DFT results

Al<sub>4</sub>Co<sub>5</sub>Si [P4/mmm, #123]; r2SCAN; mass density 6.42 g/cm³; energy above the lowest-energy combination of other phases 15 meV atom⁻¹; cohesive energy (E<sub>coh</sub>) 4.79 eV per atom; total density of states (TDOS) at E<sub>F</sub> 0.31 per eV per atom
KSi2N3 [Cmc21]; r²SCAN, of the electrons alone, at long wavelengths; linear birefringence 0.087; n 2.045
Pm<sub>2</sub>SCl<sub>2</sub> [R-3m, #166]; rev-vdW-DF2 (remark: 4f moments left out); net magnetization 0.00 μB/atom
low quartz (silica); r²SCAN+rVV10; mass density 2.71 g/cm³; energy above the lowest-energy combination of other phases -378 meV atom⁻¹; cohesive energy (E<sub>coh</sub>) 6.56 eV per atom [experiment: density 2.65 g/cm³ (α-quartz (low quartz)), cohesive energy 6.41 eV per atom (α-quartz)]
cubic aluminum antimonide; r²SCAN with independent particles and HSE06's gap; polarization anisotropy of the absorption onset 0.00 eV; independent-particle electronic dielectric constant 9.97; theoretical maximum solar cell efficiency for a film 500 nm thick 11.8 %; absorption coefficient at 589 nm 0.00 per μm [experiment: electronic permittivity 10.24 (zincblende, from refractive index)]
CoThC<sub>2</sub> [Amm2, #38]; r2SCAN; net magnetization 0.00 μB/atom
Fe6Ge2Si [P-62m]; r2SCAN; ΔE<sub>f</sub> -0.08 eV per atom
OsInBa<sub>2</sub>O<sub>6</sub> [Fm-3m, #225]; r2SCAN; mass density 8.03 g/cm³; energy above the lowest-energy combination of other phases -49 meV atom⁻¹; cohesive energy (E<sub>coh</sub>) 5.39 eV per atom
SnTiCa<sub>2</sub>Si<sub>2</sub>O<sub>10</sub> [P-1, #2], temperature: 300, mass of: Sn, mass: 47.9; Boltzmann equation in r²SCAN, with Sn's mass set to 47.9; directionally averaged κ<sub>L</sub> at 300 K from the r2SCAN phonon BTE with one element's mass altered 3.24 W/(m K); lattice thermal conductivity along the most conductive direction at 300 K (BTE, r2SCAN, atomic mass of one element changed) 3.77 W/(m K); κ<sub>lat</sub> along the lowest-conductivity axis (T = 300 K, BTE, r²SCAN, mass of one atomic species changed) 2.40 W/(m K); r2SCAN-BTE phonon thermal conductivity anisotropy factor (highest/lowest direction) at 300 K after changing the atomic mass of one element 1.57; κ<sub>lat</sub> (avg., isotopically pure, 300 K, r2SCAN-BTE, mass of one element modified) 3.25 W/(m K); average frequency-normalised phonon broadening at 300 K from Boltzmann transport in r2SCAN with a modified mass for one element 4.50 %
BiErO<sub>3</sub> [R3c, #161], (11-23) face; r2SCAN (remark: perhaps lowered by a distortion); γ<sub>surf</sub> 0.99 J/m2
Al<sub>4</sub>MnZnSe<sub>8</sub> [P-4, #81]; r²SCAN+rVV10; elastic shear modulus 25 GPa; Young's modulus (Y) 63 GPa
TlPd<sub>7</sub> [Fm-3m, #225]; r2SCAN; atomic volume 15.7 Å³ per atom
ScMoB4 [Pmma]; r2SCAN; mass density 5.54 g/cm³; energy above the lowest-energy combination of other phases 74 meV atom⁻¹; cohesive energy (E<sub>coh</sub>) 6.44 eV per atom; total density of states (TDOS) at E<sub>F</sub> 0.25 per eV per atom
Ga<sub>4</sub>Te<sub>3</sub> [Pnnm, #58], (0 1 0) face; r²SCAN+rVV10; ionization potential 4.77 eV
Mg6Se5S [C2/m]; strained cells' stresses (r²SCAN); P-wave modulus (AMSET input) 132 GPa
Mn4Ta2O9 [P-3c1]; r²SCAN+U; ΔE<sub>f</sub> -2.62 eV per atom
Bi<sub>3</sub>La<sub>4</sub>Te [I4/mmm, #139]; r2SCAN; net magnetization 0.00 μB/atom
InAsO<sub>3</sub> [R3m, #160], (11-23) face; r2SCAN (remark: may be polar); γ<sub>surf</sub> 0.80 J/m2
CdMg<sub>2</sub>TeSe<sub>2</sub> [Cmc2<sub>1</sub>, #36]; r²SCAN+rVV10; mass density 4.28 g/cm³; energy above the lowest-energy combination of other phases 57 meV atom⁻¹; cohesive energy (E<sub>coh</sub>) 3.24 eV per atom
Zr4Co2N [Fd-3m]; r2SCAN; RMS Fermi velocity v<sub>F</sub>,rms 1.22 10⁵ m/s; a-axis plasma energy ħω_p 1.04 eV; plasma frequency for light polarized along b 1.04 eV; c-axis plasma energy ħω_p 1.04 eV
inverse Heusler AlCoFe<sub>2</sub>; r2SCAN; mass density 7.04 g/cm³; energy above the lowest-energy combination of other phases 69 meV atom⁻¹; cohesive energy (E<sub>coh</sub>) 4.63 eV per atom; total density of states (TDOS) at E<sub>F</sub> 0.80 per eV per atom
anticotunnite cesium sulfide; r²SCAN+U+rVV10; atomic volume 39.0 Å³ per atom [experiment: volume 39.93 Å³/atom (diffraction)]
Ti<sub>6</sub>O [P-31c, #163]; phonons alone in r²SCAN, at 300 K; r2SCAN electron mean free path at 300 K, including any spin-orbit correction 3.0 nm; phonon-limited electrical resistivity at 300 K (r2SCAN, including any spin-orbit correction) 95.07 μΩ-cm
Zn<sub>2</sub>CaTe<sub>3</sub> [Cc, #9]; HSE06; calculated E<sub>g</sub>^dir 2.45 eV
Zr<sub>3</sub>Y<sub>4</sub>O<sub>12</sub> [P-1, #2]; Boltzmann equation in r²SCAN; fractional contribution of intermode tunnelling to κ<sub>ph</sub> at T = 300 K from the phonon Boltzmann equation in r2SCAN 9.14 %; lattice thermal conductivity anisotropy κ<sub>max</sub>/κ<sub>min</sub> at 300 K (r2SCAN) 1.37; lattice thermal conductivity along the least conductive direction at 300 K (r2SCAN) 5.38 W/(m K); mean relative phonon linewidth at 300 K (r2SCAN) 2.1 %; average lattice thermal conductivity at 300 K from the Boltzmann transport equation with r2SCAN 6.37 W/(m K)
AlZn<sub>2</sub>CuTe<sub>4</sub> [I-42m, #121]; an optimally tuned hybrid (PBE-based); SR exact-exchange weight from optimal tuning 34.1 %; Wannier spread Ω of the orbital used for tuning 3.34 Å²
Bi<sub>2</sub>In<sub>5</sub>Te [I4/mcm, #140], (2 1 3) face; r²SCAN+rVV10; γ<sub>surf</sub> 0.46 J/m2
CdI2-type germanium diiodide [P-3m1, #164]; HSE06+D3; calculated E<sub>g</sub>^dir 2.49 eV; calculated E<sub>g</sub> (with SOC) 2.32 eV; mass density 5.35 g/cm³; energy above the lowest-energy combination of other phases -66 meV atom⁻¹ [experiment: band gap 2.59 eV (optical measurement)]
V<sub>2</sub>ScO<sub>6</sub> [Cm, #8]; Meep, on r²SCAN+U with the gap of HSE06; WGP extinction ratio at 248 nm 28.5 dB; TM transmittance of the wire-grid polarizer at 248 nm 43 %
ScBa<sub>2</sub>SbO<sub>6</sub> [Fm-3m, #225]; r²SCAN+U; elastic shear modulus 101 GPa; Young's modulus (Y) 248 GPa
Bi<sub>4</sub>CaO<sub>9</sub> [P2/c, #13]; AMSET without the carriers' screening of phonons (r²SCAN's bands fitted to HSE06's, with spin-orbit coupling); polar optical phonon (POP) fraction of intrinsic electron scattering at 900 K 98 %; AMSET peak σS² along the most favourable axis divided by σS² along the least favourable axis at equal n-type doping and 900 K 1.7; maximum n-type power factor along the best axis at 900 K (AMSET) 2.3 μW/(cm K²); electrical conductivity σ calculated with AMSET for 10¹⁹ cm⁻³ electron doping at 900 K 2 S/cm; AMSET-calculated mobility at 900 K for an electron concentration of 10¹⁹ cm⁻³ 1 cm² V⁻¹ s⁻¹
hexagonal Tb2PbN [P6_3/mmc, No. 194], (10-12) face; r2SCAN; work function φ 3.07 eV